Computed values

Calculations on Mg5Pd4Sn [P4/mmm] with r²SCAN yield a plasma frequency of 6.35 eV, an rms band velocity at the Fermi level of 8.79 ×10⁵ m/s, a ρ0 × λ of 12.1 ×10⁻¹⁶ Ω m², a minimum unscreened plasma frequency of 5.69 eV, an ωp,max of 6.66 eV and a ρλ along the most favorable axis of 10.6 ×10⁻¹⁶ Ω m².
With r²SCAN, we obtain for Y6La5Ca [C2/m, no. 12] a normalized volume derivative of the magnetic moment, (V/M)(dM/dV) of 1.54 and an incompressibility K of 29.9 GPa.
Calculations on V4Mn3Cs3O16 [P-1, no. 2] with r2SCAN+U yield a shear modulus μ of 20.7 GPa, a modulus of elasticity of 52.5 GPa, a negative ratio of transverse to axial strain of 0.27, a mass density of 3.89 g/cm^3, an incompressibility K of 34.7 GPa and an A^U of 1.4.
With r²SCAN, we obtain for InZr6Sb2 [P-62m, no. 189] an avg. Bader vol. (Zr) of 19.0 Å³, an avg. Bader vol. (In) of 27.9 Å³ and an avg. Bader vol. (Sb) of 32.2 Å³.
Calculations on Zn4CuBa [C2/m, no. 12] with r²SCAN yield a plasma frequency of 3.93 eV, an rms band velocity at the Fermi level of 5.26 ×10⁵ m/s, a ρ0 × λ of 17.9 ×10⁻¹⁶ Ω m², a minimum unscreened plasma frequency of 2.21 eV, an ωp,max of 4.60 eV and a ρλ along the most favorable axis of 13.4 ×10⁻¹⁶ Ω m².
With HSE06, we obtain for PbCdSe2O6 [R-3, no. 148] a computed band gap of 4.32 eV.
With r2SCAN+rVV10, we obtain for SnAlKS4 [I-4, no. 82] a main component Vzz of the EFG tensor at K of 1.11 ×10²¹ V/m², an asymmetry parameter η of the K EFG tensor of 0.00, a K NQCC (absolute value) of 1.62 MHz, a K NQR frequency ν_NQR (highest line) of 0.809 MHz, a main component Vzz of the EFG tensor at Al of 3.17 ×10²¹ V/m² and an asymmetry parameter η of the Al EFG tensor of 0.00.
Calculations on AcFrSe2 [R-3m, no. 166] with HSE06 yield a computed direct gap Eg^dir of 3.34 eV, a computed band gap with SOC of 2.99 eV and a computed SOC-corrected minimum direct gap of 3.07 eV.
Calculations on ZnAu3Ba2 [Fmmm, no. 69] with r²SCAN yield a ħω_p (intraband, unscreened) of 4.12 eV, an unscreened plasma energy (minimum over polarisation directions) of 3.05 eV, a lowest plasmon frequency of 7.22 eV, a negative of the ratio of the real to the imaginary part of the permittivity at 633 nm of 0.21, a solar-weighted absorptance of an optically thick sample of 45 % and a light transmittance τv of a 10 nm layer of 37 %.
With r²SCAN, we obtain for VCo3Zn2 [Cmmm] a magnetization M of 0.00 Bohr magnetons per atom.
Calculations on IrMo3 [Pm-3n, no. 223] with r²SCAN yield a formation energy from the elements of -0.10 eV per atom.
With r²SCAN, we obtain for Ag25Bi3O18 [P-3] a C11 of 122 GPa, a C12 of 91.2 GPa, a C13 of 71.2 GPa, a C33 of 91.3 GPa, a C44 of 9.3 GPa and a C14 of 1.8 GPa.
With r²SCAN, we obtain for AlZnAu2Ba [I-4m2, no. 119] a closest Au–Al contact distance of 2.61 Å, a closest Au–Zn contact distance of 2.61 Å and a closest Ba–Au contact distance of 3.51 Å.
Calculations on CuFeCrO4 [P4122] with r2SCAN+U yield a main component Vzz of the EFG tensor at Cu of -22.7 ×10²¹ V/m², an asymmetry parameter η of the Cu EFG tensor of 0.05, a Cu NQCC (absolute value) of 121 MHz, a Cu NQR frequency ν_NQR (highest line) of 60.3 MHz, a main component Vzz of the EFG tensor at Fe of -2.41 ×10²¹ V/m² and an asymmetry parameter η of the Fe EFG tensor of 0.64.
With r²SCAN, we obtain for Pd3IrV2 [Pmm2, no. 25] a DOS at EF with SOC of 0.77 per eV per atom.
With r²SCAN, we obtain for CrB-type CaSi a mean atomic volume of 23.7 A^3/atom. Measurements on it find a volume of 24.22 Å³/atom (diffraction).